Calculated properties

At the DFT-r2SCAN level, HfSn2SiO8 (Pm, #6) shows a formation energy from the elements of -2.49 eV per atom.
According to DFT-PBE, an isolated sheet of VSnS4 has a work function of 6.01 eV.
According to PW91, zirconium monosilicide (ZrSi) (Cmmm, #65) (input structure: Cmmm, No. 65) has an average volume per atom of 18.2 Å³ per atom. Experiment gives ZrSi (Cmcm) a volume of 17.49 Å³/atom (diffraction).
At the DFT-r2SCAN level, Co4InFeO7 (P6_3/mmc, #194) shows a maximum spin magnetic moment on a single atom of 4.040 μ_B.
At the rSCAN level, LiIrIn2 (Fm-3m, #225) shows an average volume per atom of 17.0 Å³ per atom. As measured, it has a volume of 16.88 Å³/atom (diffraction).
According to HSE06@PBE, Ruddlesden-Popper strontium orthostannate (I4/mmm, #139) (-2.4% (100) biaxial strain) has a theoretical bandgap of 4.87 eV. Experiment gives unstrained Sr2SnO4 (Cmce) an optical gap of 4.6 eV (roughly, at an unstated temperature, by optical absorption).
According to GW (G₀W₀@PBE), Ge2BiScS5 (P3m1, #156) (in the unit cell of Ge2BiGaS5) has a theoretical minimum direct energy gap of 1.128 eV.
According to PET-MAD-S 1.6 (machine-learned potential), Ag2In2SeTe3 (Pm, #6) (Pm ordering, 50% unlike pairs) has an energy difference ΔE with respect to the C2 ordered configuration of 63.67 meV/atom.